DFT results

| formula | symmetry | case | method | remark | result | expt. |
|---|---|---|---|---|---|---|
| Mg2SnZnO4 | P2/m | at 8 GPa | SCAN | doubtful | hole effective mass mh* harmonically averaged over directions 0.927 m_e | - |
| Ru3CuAl2 | P3m1 | - | DFT-LDA | - | cell volume per atom 13.1 Å3/atom | - |
| Al4P3Bi | I-42m | - | SOGGA11 | - | cell volume per atom 22.7 Å3/atom | - |
| MgCN2 | R-3m, no. 166 | ε_[0001] = -3%, uniaxial | HSE06 hybrid DFT | - | unit-cell parameter a 3.309 angstrom; c-axis length 13.67 angstrom; crystal density 2.473 g/cm3; average nearest-neighbor distance ⟨dNN⟩ 1.458 angstrom; d_min(N–first shell) 1.215 angstrom; longest N–neighbour distance in the first coordination sphere 1.215 angstrom | unstrained MgCN2 (R-3m): a = 3.273, c = 14.128 Å (powder X-ray diffraction) |
| CsAgC2 | P42/mmc, no. 131 | - | r2SCAN meta-GGA | - | effective mass of electrons 0.45 m_e | - |
| Ag3NO3Se | R3c | +1.5% uniaxial strain along [1-100], other dimensions held | HSE06 hybrid DFT | - | computed minimum direct band gap 2.005 eV | - |
| Rh3Ni | P63/mmc, no. 194 | - | GGA-PBEsol | doubtful | net magnetization 0.60 μ_B/atom | - |
| V2Ti2O7 | Fd-3m, no. 227 | lattice fixed to that of Al2Ti2O7 | DFT-LDA | - | D(E) averaged from about 0.4 eV below to about 0.4 eV above EF 0.444 states/eV per atom; DOS spin polarization near EF 80.83 %; maximum local spin moment 1.843 μ_B | - |
| CdZn | Pm-3m, no. 221 | - | r2SCAN meta-GGA | - | cell volume per atom 18.2 Å3/atom | - |
| AcMnTeO6 | P-31m, no. 162 | - | LAK | not the ground state; doubtful: it includes the strain energy of another functional's geometry | total energy with respect to the P312-ordered phase 212.0 meV per atom | - |
| C6H5AsO3 | P21/m | at 1 GPa | rVV10 | doubtful: two programs disagree under rVV10 | effective mass of electrons 1.75 m_e | - |
| In7Te | Fm-3m, no. 225 | ε_[111] = -0.8%, uniaxial | r2SCAN meta-GGA | doubtful: the k-mesh, or the interpolation on it, may be too coarse | cell volume per atom 27.7 Å3/atom | - |
| Li3CeSb2 | P-3m1, no. 164 | under +2.4% shear between [11-20] and [1-100] | HSE06 hybrid DFT | - | net magnetization 0.17 μ_B/atom | - |
| MnAg3 | Pm-3m | - | BLYP | not the ground state | computed E_gap 0.00 eV | - |
| C13H12N2O2 | P-1, no. 2 | at a pressure of 1 GPa | rVV10 | - | longest H–neighbour distance in the first coordination sphere 1.100 angstrom; ΔV/V0 -6.353 % | - |
| C16H4Cl4N4 | P-1, no. 2 | at a pressure of 1 GPa | rVV10 | - | cell volume per atom 11.7 Å3/atom | C16H4Cl4N4 (P-1) at ambient pressure: volume 12.89 Å³/atom (296 K, diffraction) |